Computed values

## MgAu3 in Pm-3m
SCAN results
atomic volume: 17 Å³/atom
measured: MgAu3 (Cmcm): volume 16.92 Å³/atom (diffraction)

## LaY3O6 in R3, R3 order with 50% unlike pairs
DFT (PBEsol) results
atomic volume: 15 Å³/atom

## M'-LuTaO4 in P2/c, +1.5% uniaxial strain along [010]
r2SCAN meta-GGA results
atomic volume: 12 Å³/atom
measured: unstrained LuTaO4 (P2/c): volume 11.92 Å³/atom (diffraction)

## NaTaN2 in R-3m
PET-OMat-S (machine-learned potential) results
atomic volume: 14 Å³/atom

## Co9S8 in Fm-3m, -0.75% biaxial strain in the (110) plane
r2SCAN meta-GGA results
atomic volume: 13 Å³/atom
measured: unstrained Co9S8 (Fm-3m): volume 14.39 Å³/atom (diffraction)

## ordered Sc0.5Ga0.5N in C2/m
PET-MAD-S 1.6 (machine-learned potential) results
atomic volume: 10 Å³/atom

## Cs2SeBr6 in Fm-3m
SevenNet-0 (machine-learned potential) results
atomic volume: 38 Å³/atom

## ordered W0.5Mo0.5 in Cmmm
EAM (force field) results
atomic volume: 16 Å³/atom